Computed values

compound	space group	system	functional	remark	result	observed
CuAu-ordered copper aluminum selenide	P-4m2	uniaxial strain ε = +1.6% along [110]	PET-MAD-S 1.6+D3(BJ) (machine-learned potential)	without LO-TO splitting	highest optical phonon frequency at Γ 387 cm-1	-
orthorhombic AsF2S2Sb	Pmn2_1	-	rVV10	-	theoretical Eg 1.19 eV	-
SrMg2N2	P-3m1	+1.5% uniaxial strain along [1-100]	GLLB-SC	-	theoretical lowest direct bandgap 3.815 eV	-
α-cadmium(II) sulfate	-	-	PET-OMAD-S (machine-learned potential)	-	G_VRH 25.81 GPa; Young's modulus (Voigt–Reuss–Hill average) 67.62 GPa; Poisson's ratio (Voigt–Reuss–Hill average) 0.310; longitudinal sound speed in the polycrystalline material 4.473 km s⁻¹; shear sound speed (polycrystalline) 2.348 km s⁻¹; elastic-constant Debye temperature TD 338.5 K	-
cubic Cu2GaTi	F-43m	-	SOGGA11	-	average volume per atom 14.6 A^3/atom	-
tetragonal lanthanum orthovanadate	I4_1/amd	-	revTPSS	doubtful: it includes the strain energy of another functional's geometry	formation energy per atom -2.95 eV/atom	-
monoclinic Cl2INa	C2/c	+2% isotropic strain within the (001) plane	HSE	-	lowest Γ-point phonon frequency excluding acoustic modes (imaginary reported as negative) 32.17 cm-1	-
wakefieldite (yttrium vanadate)	-	-4.5% isotropic strain within the (001) plane	GLLB-SC	-	theoretical lowest direct bandgap 4.891 eV	unstrained YVO4 (I41/amd): band gap = 3.8 eV
orthorhombic AsMgSb	I2_12_12_1	-	GGA-PBEsol	doubtful	static dielectric constant κ 19.9	-
orthorhombic HfO4Pb	Pmmm	same cell size and shape as HfSnO4	r2SCAN+rVV10	-	theoretical lowest direct bandgap 1.477 eV	-
tetragonal AgGaPd2	P4/mmm	-	GGA-PBEsol	-	bulk modulus B0 158 GPa	-
Ti2Sn	P63/mmc	+3% biaxial strain in the (0001) plane	PET-OMat-S (machine-learned potential)	-	average volume per atom 19.4 A^3/atom	unstrained Ti2Sn (P63/mmc): volume = 17.81 Å³/atom (diffraction)
tetragonal CaPtRuSi2	I-4m2	-	LDA	-	average volume per atom 16.3 A^3/atom	-
Al4PAs2Sb	I-42m	+1% uniaxial strain along [100]	GGA-PBEsol	-	total energy per atom referenced to zero strain 0.500 meV per atom; uniaxial stress (tension positive) 0.703 GPa	-
monoclinic Br2ClHNa4	P2/m	-	r2SCAN+D4	-	average volume per atom 22.5 A^3/atom	-
hexagonal CuGeHf	P6_3/mmc	-	SOGGA	-	D(E) averaged from about 0.2 eV below to about 0.2 eV above EF 0.349 states/eV per atom	-
tetragonal MnO6SnSr2	I4/m	same cell size and shape as Sr2TiSnO6	r²SCAN	-	largest atomic spin magnetic moment 2.678 μ_B	-
half-Heusler MgPtSb	F-43m	+1% biaxial strain in the (110) plane, other dimensions held	HSE	-	theoretical Eg 0.00 eV	-
tetragonal CrSn2	I4/mmm	-	optB88-vdW	-	D(E) averaged from about 0.4 eV below to about 0.4 eV above EF 0.651 states/eV per atom	-
rhombohedral BBr2MgO3RbZn	R3	-	HSE	-	theoretical Eg 5.50 eV	-
triclinic O4RbSe	P-1	-	MACE-MPA-0 (machine-learned potential)	-	average volume per atom 19.8 A^3/atom	-
monoclinic Al2GaZn2	P2/m	-	GGA-PBEsol	doubtful: it relaxed to a cell whose proportions differ from the given one's by over 8%; without LO-TO splitting	highest optical phonon frequency at Γ 243 cm-1	-
hexagonal AlAsC2Hf4	P-6m2	same cell size and shape as Hf4SnC2As	r²SCAN	-	resistivity ρ at 300 K 30.9 μΩ cm	-
monoclinic PbSe3SrTeZn2	Pm	-	r²SCAN	-	formation energy per atom -1.01 eV/atom	-